[GGA-PBE] NbVC [P3m1, #156]: formation energy from the elements = -0.48 eV/atom
[GGA-PBEsol] ordered NiGe0.5Si0.5 [Pmm2, #25]: formation energy from the elements = -0.39 eV/atom
[SevenNet-0+D3(BJ) (machine-learned potential)] ordered W0.5Mo0.5SSe [P-6m2, #187]: formation energy from the elements = -0.84 eV/atom
[PET-OMAD-S+D3(BJ) (machine-learned potential)] Bi2S3 [C2/m, #12]: formation energy from the elements = -0.46 eV/atom [lab value: Bi2S3 (Pnma): formation enthalpy -143.1 kJ/mol (298 K, tabulated standard enthalpy of formation)]